Calculations on Cs₂US₂Cl₄ (No. 12) with r²SCAN+rVV10 yield a S-site V_zz of 0.36 ×10²¹ V/m², an EFG asymmetry (S) of 0.07, a S quadrupolar coupling constant C_Q (absolute value) of 0.606 MHz, a S NQR frequency ν_NQR (highest line) of 0.303 MHz, a Cl-site V_zz of 5.18 ×10²¹ V/m² and an EFG asymmetry (Cl) of 0.88.
With DFT-r2SCAN, we obtain for Ba₂HgF₆ (No. 71) a Ba-site V_zz of -2.45 ×10²¹ V/m², an EFG asymmetry (Ba) of 0.67, a Ba quadrupolar coupling constant C_Q (absolute value) of 14.0 MHz and a Ba NQR frequency ν_NQR (highest line) of 7.49 MHz.
Calculations on LiCa₂AtO₆ (No. 148) with DFT-r2SCAN yield a Li-site V_zz of 0.036 ×10²¹ V/m², an EFG asymmetry (Li) of 0.00, a Li quadrupolar coupling constant C_Q (absolute value) of 0.034 MHz, a Li NQR frequency ν_NQR (highest line) of 0.017 MHz, a Ca-site V_zz of 4.02 ×10²¹ V/m² and an EFG asymmetry (Ca) of 0.00.
Calculations on C₁₀H₈CdN₆S₂ (No. 64) with r²SCAN+rVV10 yield a Cd-site V_zz of -6.52 ×10²¹ V/m², an EFG asymmetry (Cd) of 0.23, a S-site V_zz of 19.9 ×10²¹ V/m², an EFG asymmetry (S) of 0.01, a S quadrupolar coupling constant C_Q (absolute value) of 33.5 MHz and a S NQR frequency ν_NQR (highest line) of 16.7 MHz.
Calculations on SrPt₂SnSi (No. 129) with DFT-r2SCAN yield a Sr-site V_zz of 3.32 ×10²¹ V/m², an EFG asymmetry (Sr) of 0.00, a Sr quadrupolar coupling constant C_Q (absolute value) of 24.5 MHz, a Sr NQR frequency ν_NQR (highest line) of 4.08 MHz, a Sn-site V_zz of -13.9 ×10²¹ V/m² and an EFG asymmetry (Sn) of 0.00.
Calculations on C₁₈H₂₄CuN₆O₆ (No. 2) with r²SCAN+rVV10 yield a Cu-site V_zz of -2.65 ×10²¹ V/m², an EFG asymmetry (Cu) of 0.59, a Cu quadrupolar coupling constant C_Q (absolute value) of 14.1 MHz and a Cu NQR frequency ν_NQR (highest line) of 7.46 MHz.
Calculations on Ta₂Rh₃Pd₃ (No. 47) with DFT-r2SCAN yield a Ta-site V_zz of 1.34 ×10²¹ V/m², an EFG asymmetry (Ta) of 0.69, a Ta quadrupolar coupling constant C_Q (absolute value) of 103 MHz and a Ta NQR frequency ν_NQR (highest line) of 20.9 MHz.
With DFT-r2SCAN, we obtain for Ba₂AcSbO₆ (No. 148) a Sb-site V_zz of 0.087 ×10²¹ V/m², an EFG asymmetry (Sb) of 0.00, a Sb quadrupolar coupling constant C_Q (absolute value) of 1.15 MHz, a Sb NQR frequency ν_NQR (highest line) of 0.344 MHz, an O-site V_zz of 6.21 ×10²¹ V/m² and an EFG asymmetry (O) of 0.25.
With DFT-r2SCAN, we obtain for TiPd₁₄In (No. 123) a Ti-site V_zz of -1.41 ×10²¹ V/m², an EFG asymmetry (Ti) of 0.00, a Ti quadrupolar coupling constant C_Q (absolute value) of 8.40 MHz, a Ti NQR frequency ν_NQR (highest line) of 1.80 MHz, an In-site V_zz of -0.54 ×10²¹ V/m² and an EFG asymmetry (In) of 0.00.
Calculations on BaLaMg₆ (No. 38) with DFT-r2SCAN yield a Ba-site V_zz of -2.24 ×10²¹ V/m², an EFG asymmetry (Ba) of 0.23, a Ba quadrupolar coupling constant C_Q (absolute value) of 12.8 MHz, a Ba NQR frequency ν_NQR (highest line) of 6.45 MHz, a La-site V_zz of 4.49 ×10²¹ V/m² and an EFG asymmetry (La) of 0.41.
Calculations on CePdZn (No. 189) with DFT-r2SCAN yield a Zn-site V_zz of 1.98 ×10²¹ V/m², an EFG asymmetry (Zn) of 0.47, a Zn quadrupolar coupling constant C_Q (absolute value) of 5.84 MHz and a Zn NQR frequency ν_NQR (highest line) of 1.69 MHz.
With DFT-r2SCAN, we obtain for LaGdZn₆Si₃ (No. 174) a La-site V_zz of -4.33 ×10²¹ V/m², an EFG asymmetry (La) of 0.00, a La quadrupolar coupling constant C_Q (absolute value) of 21.6 MHz, a La NQR frequency ν_NQR (highest line) of 4.62 MHz, a Gd-site V_zz of -3.50 ×10²¹ V/m² and an EFG asymmetry (Gd) of 0.00.
Calculations on uranophane (CaU₂Si₂O₁₀(OH)₂·5H₂O) (No. 4) with DFT-r2SCAN yield a Ca-site V_zz of -0.54 ×10²¹ V/m², an EFG asymmetry (Ca) of 0.98, a Ca quadrupolar coupling constant C_Q (absolute value) of 0.529 MHz and a Ca NQR frequency ν_NQR (highest line) of 0.102 MHz.
Calculations on Ti₄ZnC₂Sb (No. 187) with DFT-r2SCAN yield a Zn-site V_zz of -9.88 ×10²¹ V/m², an EFG asymmetry (Zn) of 0.00, a Zn quadrupolar coupling constant C_Q (absolute value) of 29.1 MHz, a Zn NQR frequency ν_NQR (highest line) of 8.74 MHz, a C-site V_zz of 0.13 ×10²¹ V/m² and an EFG asymmetry (C) of 0.00.
With DFT-r2SCAN, we obtain for YAgF4 (I41/amd) an Ag-site V_zz of 2.23 ×10²¹ V/m², an EFG asymmetry (Ag) of 0.00, an Y-site V_zz of -0.69 ×10²¹ V/m², an EFG asymmetry (Y) of 0.00, a F-site V_zz of 2.02 ×10²¹ V/m² and an EFG asymmetry (F) of 0.19.
With r²SCAN+rVV10, we obtain for BaSrPdAl (R3m) a Ba-site V_zz of -7.04 ×10²¹ V/m², an EFG asymmetry (Ba) of 0.00, a Ba quadrupolar coupling constant C_Q (absolute value) of 40.1 MHz, a Ba NQR frequency ν_NQR (highest line) of 20.1 MHz, a Sr-site V_zz of -0.73 ×10²¹ V/m² and an EFG asymmetry (Sr) of 0.00.
Calculations on Ti₄MoAu₃ (No. 123) with DFT-r2SCAN yield a Mo-site V_zz of 11.6 ×10²¹ V/m², an EFG asymmetry (Mo) of 0.00, a Mo quadrupolar coupling constant C_Q (absolute value) of 6.16 MHz and a Mo NQR frequency ν_NQR (highest line) of 1.85 MHz.
Calculations on C₆H₄ClN₃O₅ (No. 14) with r²SCAN+rVV10 yield a Cl-site V_zz of 37.7 ×10²¹ V/m², an EFG asymmetry (Cl) of 0.23, a Cl quadrupolar coupling constant C_Q (absolute value) of 74.5 MHz and a Cl NQR frequency ν_NQR (highest line) of 37.6 MHz.
With r²SCAN+rVV10, we obtain for Ca₈NiCu₂ (No. 12) a Ni-site V_zz of -1.10 ×10²¹ V/m², an EFG asymmetry (Ni) of 0.17, a Ni quadrupolar coupling constant C_Q (absolute value) of 4.31 MHz, a Ni NQR frequency ν_NQR (highest line) of 2.17 MHz, a Cu-site V_zz of 2.27 ×10²¹ V/m² and an EFG asymmetry (Cu) of 1.
With r²SCAN+rVV10, we obtain for La₃SnAs (No. 62) a Sn-site V_zz of -4.38 ×10²¹ V/m², an EFG asymmetry (Sn) of 0.99, an As-site V_zz of 5.78 ×10²¹ V/m², an EFG asymmetry (As) of 0.31, an As quadrupolar coupling constant C_Q (absolute value) of 43.4 MHz and an As NQR frequency ν_NQR (highest line) of 22.1 MHz.
With DFT-r2SCAN, we obtain for CsH₅I₂O₆F₄ (No. 14) a Cs-site V_zz of 4.96 ×10²¹ V/m², an EFG asymmetry (Cs) of 0.68, a Cs quadrupolar coupling constant C_Q (absolute value) of 0.411 MHz, a Cs NQR frequency ν_NQR (highest line) of 0.084 MHz, an I-site V_zz of -68.0 ×10²¹ V/m² and an EFG asymmetry (I) of 0.79.
Calculations on NaGaO₂ (No. 166) with DFT-r2SCAN yield a Na-site V_zz of -1.27 ×10²¹ V/m², an EFG asymmetry (Na) of 0.00, a Na quadrupolar coupling constant C_Q (absolute value) of 3.20 MHz, a Na NQR frequency ν_NQR (highest line) of 1.60 MHz, a Ga-site V_zz of 2.28 ×10²¹ V/m² and an EFG asymmetry (Ga) of 0.00. In experiments on NaGaO2 (Pna21), the field gradient asymmetry is 0.4 (for Ga, by solid-state NMR, on a powder).
Calculations on CaNiTi₂O₆ (No. 15) with r²SCAN+U yield a Ca-site V_zz of -4.09 ×10²¹ V/m², an EFG asymmetry (Ca) of 0.28, a Ca quadrupolar coupling constant C_Q (absolute value) of 4.03 MHz, a Ca NQR frequency ν_NQR (highest line) of 0.857 MHz, a Ni-site V_zz of -2.22 ×10²¹ V/m² and an EFG asymmetry (Ni) of 0.35.
With r²SCAN+rVV10, we obtain for Fr₂CoS₂ (No. 72) a S-site V_zz of -3.95 ×10²¹ V/m², an EFG asymmetry (S) of 0.20, a S quadrupolar coupling constant C_Q (absolute value) of 6.63 MHz and a S NQR frequency ν_NQR (highest line) of 3.33 MHz.
Calculations on Ca₂Pt₃AgSn₄ (No. 115) with DFT-r2SCAN yield a Ca-site V_zz of 0.81 ×10²¹ V/m², an EFG asymmetry (Ca) of 0.49, a Ca quadrupolar coupling constant C_Q (absolute value) of 0.795 MHz, a Ca NQR frequency ν_NQR (highest line) of 0.166 MHz, an Ag-site V_zz of 2.03 ×10²¹ V/m² and an EFG asymmetry (Ag) of 0.00.
With DFT-r2SCAN, we obtain for Rb₅ThO₅ (No. 12) a Th-site V_zz of -32.5 ×10²¹ V/m², an EFG asymmetry (Th) of 0.01, a Th quadrupolar coupling constant C_Q (absolute value) of 2443 MHz and a Th NQR frequency ν_NQR (highest line) of 733 MHz.
Calculations on LiPN₂ (No. 122) with DFT-r2SCAN yield a N-site V_zz of 5.63 ×10²¹ V/m², an EFG asymmetry (N) of 0.49, a N quadrupolar coupling constant C_Q (absolute value) of 2.78 MHz and a N NQR frequency ν_NQR (highest line) of 2.42 MHz.
Calculations on LaZnIn₅ (No. 123) with DFT-r2SCAN yield a La-site V_zz of 0.97 ×10²¹ V/m², an EFG asymmetry (La) of 0.00, a La quadrupolar coupling constant C_Q (absolute value) of 4.85 MHz, a La NQR frequency ν_NQR (highest line) of 1.04 MHz, a Zn-site V_zz of -0.45 ×10²¹ V/m² and an EFG asymmetry (Zn) of 0.00.
With r²SCAN+rVV10, we obtain for CrTi₂Se₆ (No. 12) a Cr-site V_zz of -2.71 ×10²¹ V/m², an EFG asymmetry (Cr) of 0.89, a Cr quadrupolar coupling constant C_Q (absolute value) of 9.82 MHz, a Cr NQR frequency ν_NQR (highest line) of 5.52 MHz, a Ti-site V_zz of -2.63 ×10²¹ V/m² and an EFG asymmetry (Ti) of 0.08.
With r²SCAN+U, we obtain for BaCo₂(PO₄)₂·H₂O (No. 5) a P-site V_zz of 1.39 ×10²¹ V/m² and an EFG asymmetry (P) of 0.82.
Calculations on Sc₂Se (No. 164) with DFT-r2SCAN yield a Sc-site V_zz of -1.09 ×10²¹ V/m², an EFG asymmetry (Sc) of 0.00, a Sc quadrupolar coupling constant C_Q (absolute value) of 5.78 MHz, a Sc NQR frequency ν_NQR (highest line) of 1.24 MHz, a Se-site V_zz of 3.64 ×10²¹ V/m² and an EFG asymmetry (Se) of 0.00.
Calculations on Ba₂Be₂UO₆ (No. 166) with r²SCAN+U yield a Ba-site V_zz of 12.0 ×10²¹ V/m², an EFG asymmetry (Ba) of 0.00, a Ba quadrupolar coupling constant C_Q (absolute value) of 68.3 MHz, a Ba NQR frequency ν_NQR (highest line) of 34.1 MHz, a Be-site V_zz of 1.22 ×10²¹ V/m² and an EFG asymmetry (Be) of 0.00.